Computed values

hexagonal ZrSeTe (P63mc) | HSE06+D3(BJ) (remark: doubtful) | calculated Eg 0.27 eV
rutile-type chromium(IV) oxide | LDA (remark: not the ground state) | magnetic moment 0.00 μB per atom; vs experiment: saturation moment per atom = 0.667 μB (tetragonal, low temperature)
Zr3V (Cmcm) | PET-OMat-S (machine-learned potential) | heat of formation 0.11 eV per atom
monoclinic BaVAs2O8 (C2/m), +1% isotropic strain within the (001) plane | CHGNet 0.3.0 (machine-learned potential) | V/N 15.4 Å^3/atom; vs experiment: unstrained BaVAs2O8 (P21/c): volume = 13.99 Å³/atom (diffraction)
Mg2ZnBN3 (P63/mmc) | PET-OMat-S (machine-learned potential) | bulk modulus 109 GPa
hexagonal germanium(II) telluride (P63/mmc) | r2SCAN | bulk modulus 49 GPa; vs experiment: GeTe (rhombohedral, R3m): bulk modulus = 38.7 GPa (ceramic, 300 K, derived from ultrasonic sound velocities)
Pd2BiTe (P-6m2) | r²SCAN+D3(BJ)-ATM+SOC | heat of formation -0.34 eV per atom
orthorhombic ordered BaHf0.5Zr0.5F6 (C222) | PBEsol (remark: doubtful) | hole effective mass (harmonic mean over directions) 1.776 m_e